Q: What does derived from DFT (r2SCAN) give for Rb4Ti2NH2OF15 (P1)?
A: The starting DFT (r2SCAN) gap for G0W0 is 3.82 eV.

Q: What does r²SCAN give for AlSi (F-43m)?
A: The computed bandgap energy is 0.00 eV.

Q: What does HSE06 fit to orders give for Cd3InCr8AsSe3S12 (Pm, monoclinic) (transition: Curie)?
A: The MFA Curie temperature from a fit to magnetic orderings calculated with HSE06 is 286 K, the θCW (HSE06, fit to magnetic configurations) is 267 K, the spin-wave bandwidth (HSE06, total-energy mapping) is 86 meV and the spin-wave stiffness D from HSE06 energy mapping is 62 meV Å².

Q: What does r²SCAN give for B2 MgO?
A: The density ρ is 3.71 g/cc, the energy above the convex hull of competing phases is 810 meV/atom and the cohesion energy is 4.44 eV per atom.
When MgO (Fm-3m) is measured, the cohesive energy is 1000 kJ/mol. When MgO (magnesia, Fm-3m) is measured, the density is 3.58 g/cm³.

Task: estimate the r²SCAN result for BaLa5Ga3 (Pmc2_1, orthorhombic).
Answer: density ρ 5.88 g/cc, energy above the convex hull of competing phases 33 meV/atom, cohesion energy 3.82 eV per atom and N(EF) 0.36 per eV per atom

Task: estimate the r2SCAN+rVV10 result for B3PS2 (R3m).
Answer: density ρ 2.71 g/cc, energy above the convex hull of competing phases 48 meV/atom and cohesion energy 5.21 eV per atom

Q: What does HSE give for Cu2ZnSiSeS3 (Cm, monoclinic)?
A: The computed bandgap energy is 2.28 eV.

Q: What does r²SCAN give for Cu3RuO4 (P-1, triclinic)?
A: The density ρ is 6.41 g/cc, the energy above the convex hull of competing phases is 25 meV/atom, the cohesion energy is 4.48 eV per atom and the N(EF) is 0.23 per eV per atom.

Q: What does r²SCAN give for gamma-Si3N4(311) surface?
A: The surface energy is 2.96 J/m².
In experiments on Si3N4 (phase not stated), the mean surface energy is 1.8 J/m² (clean powder surface).

Task: estimate the r²SCAN result for ordered Sc0.25Ga0.75N (Cmc2_1, orthorhombic).
Answer: density ρ 5.56 g/cc, energy above the convex hull of competing phases 64 meV/atom and cohesion energy 4.93 eV per atom

Q: What does GGA-PBEsol give for rock-salt AlN?
A: The bulk modulus is 263 GPa.
In the lab, AlN (Fm-3m) shows a bulk modulus of 304 GPa (shock compression equation of state).

Task: estimate the r²SCAN result for Mn3FeGe3 (Cm, monoclinic).
Answer: formation energy -0.08 eV per atom

Q: What does PBE0 give for BaHf(BO3)2 (R-3c, rhombohedral)?
A: The formation energy is -3.10 eV per atom.

Task: estimate the r2SCAN+U result for MnCrVO6 (Pc, monoclinic).
Answer: formation energy -2.15 eV per atom

Q: What does r²SCAN give for OsSb2O6 (P-1, triclinic)?
A: The formation energy is -1.32 eV per atom.

Task: estimate the RPBE result for chalcopyrite BeCN2 (compare: structure).
Answer: volume calculated with the RPBE functional 6.30 Å3/atom and RPBE enthalpy of formation ΔHf at 0 K -0.176 eV per atom

Task: estimate the r2SCAN+rVV10 result for AgCuSF6 (P1, triclinic).
Answer: maximum local magnetic moment 0.74 μB, magnetization 0.00 T and magnetic energy difference ΔE = E_other − EFM (lowest-energy other order) -33 meV per magnetic atom

Q: What does r²SCAN give for ReRu3Si4 (R3, rhombohedral)?
A: The density ρ is 9.49 g/cc, the cohesion energy is 6.19 eV per atom and the N(EF) is 0.438 per eV per atom.

Task: estimate the r2SCAN+rVV10 result for GdBi3O6 (I-42m, tetragonal).
Answer: formation energy -1.96 eV per atom

Task: estimate the r²SCAN result for LiMgSc5V2N8 (P3m1, trigonal).
Answer: V/N 10.5 Å3/atom

Task: estimate the r²SCAN result for the (111) surface of HfO2 (Pca21).
Answer: surface energy 1.46 J/m²

Task: estimate the r2SCAN+rVV10 result for Ag2Be2SnS5 (Pc).
Answer: net magnetization 0.00 Bohr magnetons per atom

Task: estimate the r²SCAN result for CoAg6Sn (P4/nmm, tetragonal).
Answer: formation energy 0.06 eV per atom

Task: estimate the r²SCAN result for CuIn2Ge2N5 (Pna2_1, orthorhombic).
Answer: V/N 12.9 Å3/atom